DFT results

formula & symmetry & case & theory & remark & bulk elastic modulus [GPa] & experiment \\
\hline
Fe5GaSi2 & I4/mmm & - & LDA & - & 270 & - \\
Rh7Cd & Fm-3m & - & GFN1-xTB (tight binding) & - & 181 & - \\
Ta4MgC2As & P-6m2 & - & PET-OMat-S (machine-learned potential) & - & 139 & - \\
Ag8Pb & I4/mmm & - & PBEsol & - & 103 & - \\
LiVPtHg & F-43m & - & PET-OMat-S+D3(BJ) (machine-learned potential) & - & 144 & - \\
YAl2CNO & R-3m & - & MACE-MPA-0+D3(BJ) (machine-learned potential) & - & 162 & - \\
VAu & R-3m & - & PBEsol & - & 197 & - \\
Mg2GeO4 & I-42d & - & rigid-ion Morse (force field) & - & 104 & Mg2GeO4 (phase not stated): bulk modulus = 179 GPa \\
TaW5Ti & Fmm2 & - & EAM (force field) & - & 245 & - \\
Ta2Ru4NiRh & P4/mmm & - & SevenNet-0 (machine-learned potential) & - & 255 & - \\
Ca4O2TeSe & Amm2 & - & MACE-MPA-0 (machine-learned potential) & - & 50 & - \\
LiMgNiPb & F-43m & - & PBEsol & - & 69 & - \\
TaMoIrRh & Pmmm & - & PBEsol & - & 298 & - \\
PuGa3 & Pm-3m & - & PBEsol & - & 88 & - \\
Ag2HfSO6 & Fm-3m & - & PET-OMat-S+D3(BJ) (machine-learned potential) & - & 204 & - \\
CaSiOSe2 & P2_12_12_1 & - & PBEsol & - & 30 & - \\
LaHg2Zn & Fm-3m & - & PBEsol & - & 69 & - \\
V4MoGe3 & I4/mcm & - & r²SCAN & - & 196 & - \\
CuMnO2 & P-1 & - & PBEsol & - & 123 & CuMnO2 (monoclinic distorted delafossite, C2/m): bulk modulus = 116 GPa (powder, synchrotron XRD in diamond anvil cell) \\
Pt5AuP & P4/mmm & - & PET-OMat-S (machine-learned potential) & - & 205 & - \\
ZrCoGa2 & Cmcm & - & PET-OMat-S (machine-learned potential) & - & 130 & - \\
Mg2AgGaSeS3 & Cm & - & r²SCAN & - & 61 & - \\
Ni4Au3In3 & P2/m & - & MACE-MPA-0 (machine-learned potential) & - & 101 & - \\
Ga4Al2PSb5 & P3m1 & - & SevenNet-0 (machine-learned potential) & - & 47 & - \\
MoW3Se7Te & P3m1 & - & rVV10 & - & 50 & - \\
K3MnCl5 & I4/mcm & - & HSE06 & - & 14 & - \\
NbAu2Co & P4/mmm & - & SevenNet-0 (machine-learned potential) & doubtful: it relaxed to a cell whose proportions differ from the given one's by over 8% & 208 & - \\
Ni4SiGe & Pmn2_1 & - & PBEsol & - & 205 & - \\
Sc2S2Se & R-3m & - & r2SCAN+D3(BJ) & - & 41 & - \\
MgTiCdGa & Pmmm & constrained to the MgTiZnGa lattice & PET-OMat-S (machine-learned potential) & - & 122 & - \\
Sr2CaMgCu4Sb4 & C2/m & - & PET-OMat-S (machine-learned potential) & - & 46 & - \\
ZrMo3 & Fm-3m & - & r²SCAN & - & 213 & - \\